Calculated properties

We ran HSE06 hybrid DFT on BiScS2 (space group R-3m) and found that its calculated energy band gap is 0.00 eV. We ran r2SCAN meta-GGA on Mn (space group I4/mmm) and found that its calculated energy band gap is 0.00 eV. Experimentally, Mn (P4132) has a band gap of 0 eV (a metal, no gap). We ran HSE06 hybrid DFT on SrPdSi (space group P-6m2) and found that its calculated energy band gap is 0.00 eV. When KLiTeCl6 (space group P312) is calculated with HSE06 hybrid DFT, the calculated energy band gap is 3.80 eV. We ran HSE06 hybrid DFT on FePd2Te6 (space group C2/m) and found that its calculated energy band gap is 0.00 eV. We ran HSE06 hybrid DFT on C8H14N4O6P2 (space group P-1) and found that its calculated energy band gap is 4.05 eV. When InSnTe (space group R-3m) is calculated with HSE06 hybrid DFT, the calculated energy band gap is 0.33 eV. We ran HSE06 hybrid DFT on Ca2BiTaO6 (space group Cmc21) and found that its calculated energy band gap is 4.34 eV.